PET-OMat-S (machine-learned potential) predicts that V2Ni (space group Fm-3m) (at 12 GPa) has an atomic volume of 13.5 A^3/atom.
PBE gives rhombohedral scandium indium nitride (Sc<sub>4</sub>InN<sub>5</sub>) (space group R-3m) (biaxially strained by +2.4% in the (0001) plane) an atomic volume of 12.3 A^3/atom.
PET-OMAD-S (machine-learned potential) gives ScTaMo2 (space group P2/m) (+2% biaxial strain in the (001) plane) an atomic volume of 17.1 A^3/atom.
r2SCAN gives cubic antiperovskite Na<sub>3</sub>OCl (biaxially strained by +2% in the (001) plane) an atomic volume of 18.4 A^3/atom. As measured, unstrained Na3OCl (Pm-3m) has a volume of 18.18 Å³/atom (diffraction).
MACE-MPA-0 (machine-learned potential) predicts that InGa3As4 (space group R3m) has an atomic volume of 25.2 A^3/atom.
CHGNet 0.3.0 (machine-learned potential) predicts that rhombohedral TaNb<sub>3</sub>Co<sub>8</sub> intermetallic (space group R3m) (biaxially strained by +3% in the (0001) plane) has an atomic volume of 13.0 A^3/atom.
CHGNet 0.3.0 (machine-learned potential) gives half-Heusler LuPtSb an atomic volume of 23.2 A^3/atom.
PET-OMat-S (machine-learned potential) predicts that tetragonal lanthanum iron cobalt silicide (La<sub>2</sub>FeCoSi<sub>2</sub>) (space group P-4m2) (biaxially strained by -1.5% in the (100) plane) has an atomic volume of 19.4 A^3/atom.
PBEsol gives trigonal Al<sub>2</sub>BN<sub>3</sub> (space group P3m1) (6 GPa) an atomic volume of 8.8 A^3/atom.
PBEsol gives orthorhombic indium scandium nitride (In<sub>5</sub>Sc<sub>3</sub>N<sub>8</sub>) (space group Cmm2) (biaxially strained by -1.5% in the (010) plane) an atomic volume of 14.8 A^3/atom.
PBEsol+D3(BJ) gives CaSO4 (space group F-43m) (-1% uniaxial strain along [111]) an atomic volume of 25.1 A^3/atom. Measurements on unstrained CaSO4 (Cmcm) find a volume of 12.71 Å³/atom (diffraction).
AM05 gives rhombohedral tungsten molybdenum nitride (WMoN) (space group R3m) (3 GPa) an atomic volume of 11.8 A^3/atom.